At the EAM (force field) level, Ag7Cu (P4/mmm) (+1% biaxial strain in the (110) plane) shows an atomic volume of 16 Å3/atom.
According to r2SCAN+D3(BJ), Mg3Hg4Se7 (R3m) (R3m order with 14% unlike pairs) has an atomic volume of 28 Å3/atom.
At the MACE-MPA-0 (machine-learned potential) level, tetragonal CrPd5Te (#123) shows an atomic volume of 17 Å3/atom.
According to AM05, trigonal HgAsP (#156) (remark: doubtful: it relaxed to a cell whose proportions differ from the given one's by over 8%) has an atomic volume of 25 Å3/atom.
According to GAM, orthorhombic Hg2Mn2STe3 (#47) has an atomic volume of 28 Å3/atom.
According to DFT-PBEsol, monoclinic In2O3 (#12) (+3% biaxial strain in the (001) plane) has an atomic volume of 13 Å3/atom. Experimentally, unstrained In2O3 (R-3c) has a volume of 12.61 Å³/atom (diffraction).
According to hybrid DFT (HSE06), tetragonal Ag2NiAu (#123) (at 1.5 GPa) has an atomic volume of 16 Å3/atom.
At the MACE-MPA-0 (machine-learned potential) level, hexagonal CsSrSb (#194) shows an atomic volume of 39 Å3/atom.